Calculated properties

r²SCAN gives trigonal SrCa₂N₂ in P3̄m1 a hole conductivity effective mass (directional harmonic mean) of 1.476 m0.
HSE12s predicts that orthorhombic V₃WSi₂ in Fmm2 has a computed band gap E_g of 0.00 eV.
PBEsol predicts that monoclinic CaV₂O₆ (calcium metavanadate) in C2/m has a static k value of 11.3. As measured, it has a static permittivity of 10.2 (powder, microwave dielectric measurement).
PBEsol gives tetragonal TiRhIr₂Al₈ in P4/mmm a resistivity ρ at 300 K of 72.7 μΩ cm.
HSE06 gives cotunnite-type SnCl2 in Pnma a computed band gap E_g of 3.98 eV. Experimentally, it has a band gap of 3.9 eV.
r²SCAN gives orthorhombic RhAl₃ in Pmmn a resistivity ρ at 300 K of 16.2 μΩ cm.
rVV10 predicts that orthorhombic LaIBr₂ in Cmc2₁ has a mean atomic volume of 34.7 A^3/atom.
optB88-vdW predicts that tetragonal Ta₃TiMo₂ in P4/mmm has an enthalpy of formation of -0.11 eV per atom.
optB88-vdW predicts that Pb3SnSeTe3 in P4/mmm has a lowest optical-branch frequency at the BZ center (negative for an imaginary mode) of -54.14 cm^-1.
r²SCAN predicts that Ba2SrIn3Sn3H3 in R3 has a mean atomic volume of 26.2 A^3/atom.
SevenNet-l3i5+D3(BJ) (machine-learned potential) predicts that monoclinic LuNbS₂O₂ in C2 has an arithmetic mean of the Voigt and Reuss shear moduli of 36.37 GPa, a Young's modulus (Voigt–Reuss–Hill average) of 97.45 GPa, a maximum zone-centre vibrational frequency of the computational cell of 622.5 cm^-1, a Poisson's ratio (Hill) of 0.340, an isotropic aggregate V_P of 4.936 km s⁻¹ and a transverse sound velocity v_t of the polycrystalline aggregate of 2.432 km s⁻¹.
PBEsol gives monoclinic RbIBr in C2/m (remark: doubtful) a hole conductivity effective mass (directional harmonic mean) of 2.426 m0.
PBEsol gives orthorhombic Mg₃ZnSe₄ in Amm2 (-1% (010) biaxial strain) a computed direct band gap of 2.074 eV.
PBEsol gives hexagonal LaPdSn in P6̄2m (uniaxial strain ∥ [112̄0]: +4.5%) (remark: without LO-TO splitting) a highest phonon wavenumber at q = 0 (without LO–TO splitting) of 172 cm^-1.
PET-OMAD-S+D3(BJ) (machine-learned potential) gives GeSiC2 in R3m (at 5 GPa) a lattice thermal conductivity (κ_xx + κ_yy + κ_zz)/3 at room temperature of 216.6 W/m-K, a κ_lat ⊥ c at room temperature of 246.7 W/m-K, a c-axis lattice thermal conductivity at room temperature of 156.4 W/m-K and a κ_l,avg (300 K, no isotope scattering) of 296.4 W/m-K.
PBEsol predicts that orthorhombic IrNi₅ in Cmmm has a DOS near E_F (about ±0.2 eV) of 1.697 states/eV per atom, a spin polarisation near the Fermi level of -34.17 %, an arithmetic mean of the Voigt and Reuss shear moduli of 111.1 GPa, a Young's modulus (Voigt–Reuss–Hill average) of 289.0 GPa, a maximum atom-resolved spin moment of 0.597 Bohr magnetons and a Poisson's ratio (Hill) of 0.301.
r²SCAN gives beta-silicon nitride (+2.25% [0001]/[11̄00] shear strain) a mean NN distance of 1.731 Å, a smallest first-neighbour distance of nitrogen of 1.730 Å and a maximum first-shell N–neighbour separation r_max of 1.739 Å.
r²SCAN gives hexagonal Ti₂VC₂Si in P6̄m2 a mean atomic volume of 11.4 A^3/atom.
PBEsol gives orthorhombic InNbO₄ (indium niobate) in Cmcm an enthalpy of formation of -2.22 eV per atom.
HSE06 predicts that cubic Zr₆ZnAg in Pm3̄ has a DOS near E_F (about ±0.2 eV) of 0.858 states/eV per atom.
MACE-MPA-0 (machine-learned potential) predicts that NiCu5Sn2 in Amm2 has an enthalpy of formation of -0.03 eV per atom.
r²SCAN+D3(BJ)-ATM predicts that tetragonal BiSbNb₂O₈ in I4̄ has a computed band gap E_g of 2.40 eV.
r²SCAN predicts that rhombohedral Ta₅Mo₂ in R3̄m (remark: doubtful: two programs disagree under PBEsol) has a c-axis lattice parameter of 19.56 Å.
r²SCAN gives orthorhombic SrAg₂GaAl in Imm2 (at the lattice parameters of SrAg₂GaSn) a mean NN distance of 2.827 Å and a ⟨d_NN⟩ (Al site, 4-fold coordination) of 2.728 Å.